DFT results

According to HSE06, a (101̄0)-oriented NiScMg surface in P6̄2m, hexagonal (6.1-Å-thick slab) has a D(E) averaged from about 0.2 eV below to about 0.2 eV above E_F of 0.587 states/eV per atom.

According to PBEsol, the (11-20) surface of La2YSc in R3m (7.0 Å film) has a surface energy of 1.0 J/m^2.

According to PBEsol, the (001) surface of Sc2Se3 in Fddd (17.1 Å film) has a surface energy of 0.5 J/m^2.

When MoB (I41/amd) is measured, the volume is 10.23 Å³/atom (diffraction). According to PBEsol, β-molybdenum monoboride has a volume of 10 Å³ per atom.